First-principles data

Within r2SCAN+rVV10, RbSH in P21/m is found to have a shear modulus of elasticity of 6 GPa and an elastic modulus of 16 GPa. AlSiCN in Pmn21 was studied in r²SCAN, where its high-frequency dielectric constant ε∞ equals 5.37, its lowest optical phonon frequency at Γ equals 252 cm⁻¹, its highest Γ-point phonon frequency including LO–TO splitting equals 984 cm⁻¹ and its average frequency of the IR-active modes equals 700 cm⁻¹. Within r²SCAN, the (015) surface of BeMo2B in Amm2 is found to have a specific surface energy of 3.58 J/m^2. Zr4YN4 in C2/m was studied in PBEsol with the coupling to phonons, where its Sommerfeld coefficient equals 14.25 mJ/(mol K²). Within Boltzmann equation in PET-MAD, on a structure that the potential relaxed and DFT didn't, AgCuZnSnSe4 in I-4 (temperature: 300) is found to have an orientationally averaged κph at T = 300 K from the BTE with MLIP force constants of 1.75 W m⁻¹ K⁻¹, a MLIP-BTE lattice thermal conductivity κL in the best-conducting direction at 300 K of 1.80 W m⁻¹ K⁻¹, a smallest eigenvalue of κ_lat (ML potential, phonon BTE, T = 300 K) of 1.64 W m⁻¹ K⁻¹, a ratio of maximum to minimum directional lattice thermal conductivity at 300 K from the Boltzmann transport equation with a machine learning interatomic potential of 1.09, an orientation-averaged phonon thermal conductivity at 300 K excluding phonon-isotope scattering (BTE with MLIP force constants) of 1.76 W m⁻¹ K⁻¹ and a MLIP-BTE average phonon linewidth normalized by frequency at 300 K of 5.09 %. Within r2SCAN0, of the electrons alone, at long wavelengths, Ba3Lu4O9 in R3 is found to have a birefringence of 0.024 and an index of refraction of 1.902. Zr6PdZn in Pm-3 was studied in GGA-PBEsol, where its bulk modulus B equals 114 GPa. Within r2SCANh, Sr2P2S6 in P21/c is found to have a total magnetic moment per atom of 0.00 Bohr magnetons per atom. Within r²SCAN, AlRh2Ca2 in C2/c (spin-orbit: if heavy) is found to have a phonon-limited resistivity at 300 K along the most conductive direction (r2SCAN, with any spin-orbit correction) of 18.24 μΩ cm, a resistivity along the most resistive direction divided by that along the least resistive (r²SCAN, any spin-orbit correction included) of 1.39, a phonon-limited resistivity at 77 K from the Ziman formula (r2SCAN, including any spin-orbit correction) of 3.92 μΩ cm, a temperature coefficient of the phonon-limited resistivity at 300 K (r2SCAN, with any spin-orbit correction) of 0.358 % per K, a τ_Drude (300 K, r2SCAN, SOC-corrected where applicable) of 18.6 fs and an unscreened plasma frequency (r2SCAN, spin-orbit corrected where applicable) of 3.44 eV. Within DD-r2SCANH with spin-orbit coupling, InAlSb2 in P-4m2 is found to have a calculated band-gap energy of 1.06 eV. Within HSE, Nd2C2S in C2/c is found to have a ΔEf of -1.04 eV atom⁻¹. Within r2SCAN, with independent particles, Hg2SeS in P-4m2 is found to have a k_film(365 nm) of 1.23 and a film refractive index at 365 nm of 2.37. rhombohedral CuLaO3 was studied in r²SCAN, where its V/N equals 11.5 Å3/atom. Experimentally, CuLaO3 (R-3c) has a volume of 11.54 Å³/atom (diffraction). Within r²SCAN, La3Al2O7 in I4/mmm is found to have a ΔEf of -3.48 eV atom⁻¹. Within r²SCAN, Zn2SiTe4 in I-42m is found to have a shear modulus of elasticity of 20 GPa and an elastic modulus of 50 GPa. Within Meep, on r2SCAN with the gap of HSE06, Ni3AlO6 in P21/m is found to have a wire grid polarizer contrast ratio at 365 nm of 8.5 dB and a pass-axis transmittance of the wire grid at 365 nm of 82 %.